Simulation summary

tetragonal CoO$_{6}$RhSb$_{2}$ (#99) | LDA | N(E) within ~0.2 eV of E$_{F}$: 0.596 states/eV per atom
rhombohedral AgBiSeTe (#160), under biaxial strain of +1.2% in the (11$\bar{2}$0) plane | CHGNet 0.3.0 (machine-learned potential) | energy difference ΔE with respect to the unstrained lattice: 0.134 meV/atom | mean in-plane normal stress in the tension-positive convention: 0.033 GPa
tetragonal Hg$_{2}$SeTe (#115) | Stillinger-Weber (force field) | isotropic shear modulus μ (Hill approximation): 16.10 GPa | Young's modulus E in the Hill approximation: 43.29 GPa | C11: 69.30 GPa | C12: 31.13 GPa | C13: 38.63 GPa | C33: 62.68 GPa
AlFe2BiO6 (R3) | PBEsol+U | theoretical bandgap: 1.83 eV
tetragonal BaO$_{6}$SrZr$_{2}$ (#123), at a pressure of 12 GPa | LDA | dilatation ΔV/V: -5.839 %
GeSiCSn (P3m1) | PBE+D3(BJ) | atomic volume: 18.6 Å3/atom
rhombohedral CrCuS$_{2}$ (#160), under biaxial strain of +1% in the (0001) plane | PBEsol | a-axis lattice constant: 3.497 angstrom | unit-cell edge length c: 18.00 angstrom | ρ: 4.695 g/cm³ | average distance from each atom to its closest neighbor: 2.264 angstrom | shortest center-to-vertex distance in the S coordination polyhedron: 2.180 angstrom | distance from S to its farthest first-shell neighbor: 2.471 angstrom [experiment: unstrained CrCuS2 (trigonal layered R3m): a = 3.47, c = 18.632 Å (ceramic, 300 K, powder XRD)]
half-Heusler TiCoSb (F-43m), -2.4% uniaxial strain along [110] | r2SCAN | ε$_{s}$: 29.0
orthorhombic O$_{4}$SnTi (#30) | GLLB-SC | electron effective mass: 1.11 m_e
Hf2SSe3 (P3m1) | PBE+D3(BJ) | C33: 45.51 GPa | C44: 13.46 GPa | ν$_{H}$: 0.209
YGaN2 (R-3m) | PBEsol (remark: without LO-TO splitting) | maximum zone-center phonon frequency (no LO-TO splitting): 585 1/cm
tetragonal B$_{2}$NP (#115), under biaxial strain of -1.6% in the (001) plane | PBE+D3 | theoretical smallest direct gap: 0.530 eV
tetragonal AlBiO$_{3}$ (#99), at a pressure of 2 GPa | rev-vdW-DF2 | atomic volume: 11.6 Å3/atom
tetragonal Ba$_{3}$O$_{9}$TiZr$_{2}$ (#123), uniaxially strained by -0.5% along [110] | PBEsol | atomic volume: 14.0 Å3/atom
hexagonal C$_{2}$GeSi (#187), ordered, space group P$\bar{6}$m2, 0% unlike pairs | rev-vdW-DF2 | a-axis lattice constant: 3.168 angstrom | unit-cell edge length c: 6.897 angstrom | ρ: 3.456 g/cm³ | average distance from each atom to its closest neighbor: 1.829 angstrom
tetragonal Co$_{2}$Fe$_{3}$Ni$_{7}$ (#115), under biaxial strain of +2.4% in the (001) plane | MEAM (force field) | atomic volume: 11.5 Å3/atom
tetragonal Hf$_{2}$O$_{8}$SiTi (#119) | SevenNet-0 (machine-learned potential) | E$_{form}$: -3.22 eV/atom
rhombohedral Cr$_{3}$Mo$_{3}$Sn$_{2}$ (#155) | PBE | theoretical bandgap: 0.00 eV
InAlPAs (Pmn21) | B3LYP | theoretical smallest direct gap: 2.095 eV
tetragonal Mg$_{2}$O$_{4}$Ti (#91), under biaxial strain of -1.5% in the (001) plane | rigid-ion Morse (force field) | atomic volume: 10.8 Å3/atom
alpha-cristobalite O$_{2}$Si, uniaxially strained by +1% along [110] | non-SCC DFTB (tight binding) | atomic volume: 13.7 Å3/atom [experiment: unstrained O2Si (P41212): volume 14.27 Å³/atom (296 K, diffraction)]
NaCl-type HLi, under biaxial strain of -2% in the (001) plane | PBEsol | lowest zone-center optical phonon frequency (negative if imaginary): 562.0 1/cm | ε$_{∞}$ (isotropic average): 4.774 | zero-frequency electronic refractive index (directional average): 2.185 | optical anisotropy Δn (n$_{e}$ − n$_{o}$): 0.054 [experiment: unstrained HLi (Fm-3m): refractive index 1.9 (prism indices at 436-589 nm extrapolated to infinite wavelength); unstrained HLi (NaCl type, Fm-3m): electronic permittivity 3.6 (infrared reflectivity oscillator fit)]
orthorhombic CdLaNiSi (#65) | PBE | N(E) within ~0.2 eV of E$_{F}$: 0.716 states/eV per atom
SrCa3Si8 (C222), -1.2% uniaxial strain along [010] | r2SCAN | atomic volume: 21.1 Å3/atom